Calculated properties

r²SCANh predicts that gadolinium calcium oxoborate in Cm, monoclinic has a theoretical smallest direct gap of 5.94 eV.
HSE06+D3 gives Rb3Nb2AsSe11 in Cc an a of 14.802 angstrom, a lattice parameter b of 12.898 angstrom, a unit-cell parameter c of 9.840 angstrom and a ∠(a, c) of 100.00 °.
LAK gives monoclinic Cu2GeS3 in Cc a theoretical VBM–CBM gap of 0.48 eV. In the lab, it shows a band gap of 1.65 eV (powder, 295 K, quantum-efficiency edge).
HSEsol predicts that ThCr2Si2-type BaPd2As2 in I4/mmm has an E_f of -0.91 eV/atom.
PBEsol predicts that NaIn(TeO3)2 in Pbca, orthorhombic has a theoretical smallest direct gap of 2.93 eV.
SCAN predicts that cubic zirconium oxide has an E_f of -3.74 eV/atom. In experiments on ZrO2 (phase not stated), the formation enthalpy is -1097 kJ/mol, or -3.79 eV/atom (298 K).
rev-vdW-DF2 gives α-cobalt(II) orthosilicate an a of 10.037 angstrom, a lattice parameter b of 5.913 angstrom and a unit-cell parameter c of 4.851 angstrom. Measurements on it find a = 10.302, b = 6.003, c = 4.782 Å (diffraction, on the paper's own axes).
PBEsol gives chalcopyrite ZGP in I-42d, tetragonal an E_f of -0.21 eV/atom. Experimentally, it has a formation enthalpy of -0.251 eV/atom.
DD-r²SCANH with spin-orbit coupling gives tetragonal trizinc diphosphide (structure relaxed at the r²SCAN level) a theoretical VBM–CBM gap of 1.13 eV. As measured, it has a band gap of 1.5 eV.
RPBE predicts that Rb3Ti3O(PO4)3(P2O7) in Pca21, orthorhombic has an E_f of -2.37 eV/atom.
PBE predicts that zirconium tin sulfide (ZrSnS3) in Pnma, orthorhombic has an E_f of -1.13 eV/atom.
B3LYP predicts that wakefieldite (yttrium vanadate) has a total (electronic + ionic) dielectric constant of 11.7. In the lab, YVO4 (I41/amd) shows a static permittivity of 11.03 (polycrystal, microwave TE01δ resonator).
r²SCAN+rVV10 gives PrScO3 in Pnma (remark: 4f levels left out) a theoretical VBM–CBM gap of 4.89 eV. In experiments on PrScO3 (Pnma), the band gap is 4.74 eV.
B3LYP gives chalcopyrite copper aluminum sulfide in I-42d, tetragonal an isotropic shear modulus of 37.2 GPa, an isotropic modulus of elasticity E of 95.2 GPa, an isotropic Poisson's ratio of 0.280, a C11 of 101 GPa, a C12 of 53.2 GPa and a C13 of 58.0 GPa.
PBE gives Ca3Cr2Si3O12 in Ia-3d, cubic an E_f of -2.75 eV/atom. In experiments on it, the formation enthalpy is -6034.6 kJ/mol (uvarovite, 298 K).
r2SCAN gives marcasite-type iron diselenide in Pnnm, orthorhombic a theoretical VBM–CBM gap of 0.79 eV. In the lab, it shows a band gap of 0.9 eV.
PBE0 gives half-Heusler ZrNiSn in F-43m (on the r2SCAN structure) a theoretical smallest direct gap of 1.85 eV. As measured, ZrNiSn (F-43m) has a smallest direct gap of 1.0 eV (half-Heusler, single crystal, optical reflectivity with Kramers-Kronig analysis).
r2SCAN predicts that TiMn2 in P63/mmc has a V/N of 14.2 Å3/atom. Experiment gives it a volume of 13.38 Å³/atom (diffraction).
PBE0 predicts that MoB-type tungsten monoboride has a V/N of 10.3 Å3/atom. When it is measured, the volume is 10.27 Å³/atom (diffraction).
evGW0 gives thallium tantalum sulfide (Tl4Ta2S11) in P-1, triclinic (structure from r2SCAN with the rVV10 vdW correction) a theoretical smallest direct gap of 2.66 eV.
r²SCAN+D4 gives yttrium gallium garnet (YGG) a total (electronic + ionic) dielectric constant of 12.3. When it is measured, the static permittivity is 12.6 (garnet).
optB86b-vdW gives Li4GeS4 in Pnma an a of 14.047 angstrom, a lattice parameter b of 7.721 angstrom and a unit-cell parameter c of 6.141 angstrom. As measured, it has a = 14.034, b = 7.755, c = 6.15 Å (diffraction, on the paper's own axes).
MACE-MPA-0 (a learned potential that was trained on PBE), at its own relaxed structure and not DFT's gives Heusler Co2FeGe in Fm-3m, cubic an E_f of -0.16 eV/atom. When Co2FeGe (Fm-3m) is measured, the formation enthalpy is -46 kJ/mol (give or take 0.022, at 298 K, by direct synthesis calorimetry).
PBEsol gives tantalum(III) chloride in C2/m, monoclinic a V/N of 24.4 Å3/atom. Measurements on TaCl3 (Fd-3m) find a volume of 41.17 Å³/atom (diffraction).
optB86b-vdW gives B2 HfCo in Pm-3m a V/N of 15.2 Å3/atom. Experimentally, it has a volume of 15.84 Å³/atom (diffraction).
rev-vdW-DF2 gives gadolinium rhodium silicide (GdRh2Si2) in I4/mmm, tetragonal a longitudinal sound velocity of 5.73 km s⁻¹, a transverse acoustic velocity of 3.29 km s⁻¹ and a θ_Debye of 426 K.
HSE06+D3 predicts that K2NiF4-type Ba2ZrS4 has a theoretical smallest direct gap of 1.44 eV.
r²SCANh predicts that c-elemental silicon has a top Γ-point phonon frequency ν_max with the long-range dipole-dipole (LO-TO) correction of 526 cm^-1. In the lab, it shows a zone-centre LO phonon of 63 meV (300 K).
HSE06+D3 predicts that antifluorite disodium selenide has an a of 6.616 angstrom. In the lab, it shows a = 6.823 Å (antifluorite).
PET-MAD (a learned potential that was trained on r²SCAN), at its own relaxed structure and not DFT's predicts that C15 LaPt2 in Fd-3m has a V/N of 20.0 Å3/atom. In experiments on it, the volume is 19.63 Å³/atom (diffraction).
optB86b-vdW gives intermetallic LaAu in Pnma, orthorhombic a V/N of 27.0 Å3/atom.
BEEF-vdW gives zinc potassium cyanide in Fd-3m, cubic an E_f of -0.23 eV/atom. In the lab, K2Zn(CN)4 (Fd-3m) shows a formation enthalpy of -100 kJ/mol (298 K).